{"compound": "AuTlBr4", "space_group": "C2/m", "method": "rVV10", "atomic volume [Å3/atom]": 33.0}
{"compound": "rock-salt CsF", "system": "+1.5% biaxial strain in the (001) plane", "measured": "unstrained CsF (Fm-3m): volume 27.11 Å³/atom (diffraction)", "method": "PET-MAD-S 1.6 (machine-learned potential)", "atomic volume [Å3/atom]": 27.9}
{"compound": "K2H6GeO6", "space_group": "#148", "method": "DFT (PBEsol)", "atomic volume [Å3/atom]": 9.5}
{"compound": "fergusonite NbLuO4", "method": "DFT (PBEsol)", "atomic volume [Å3/atom]": 11.7}
{"compound": "B2 InPd", "system": "+0.75% uniaxial strain along [111]", "method": "LAK", "atomic volume [Å3/atom]": 18.8}
{"compound": "ceria (CeO2)", "system": "+0.75% uniaxial strain along [001]", "measured": "unstrained CeO2 (Fm-3m): volume 13.20 Å³/atom (diffraction)", "method": "DFT (PBEsol)", "atomic volume [Å3/atom]": 13.2}
{"compound": "Zn2ScBaGe2", "space_group": "#164", "method": "DFT (r2SCAN)", "atomic volume [Å3/atom]": 22.1}
{"compound": "Co2RhNb", "space_group": "#123", "method": "PET-OMAD-S (machine-learned potential)", "atomic volume [Å3/atom]": 12.5}
{"compound": "InRuSc2", "space_group": "#123", "measured": "volume 19.23 Å³/atom (293 K, diffraction)", "method": "hybrid DFT (HSE06)", "atomic volume [Å3/atom]": 19.2}
{"compound": "Sr2TeBr2", "space_group": "#12", "method": "PBEsol+D3(BJ)", "atomic volume [Å3/atom]": 34.1}
{"compound": "Ti3WN4", "space_group": "#156", "method": "hybrid DFT (HSE06)", "atomic volume [Å3/atom]": 11.8}
{"compound": "Hf2TiCoV4Ge4", "space_group": "Amm2", "method": "DFT (r2SCAN)", "atomic volume [Å3/atom]": 15.5}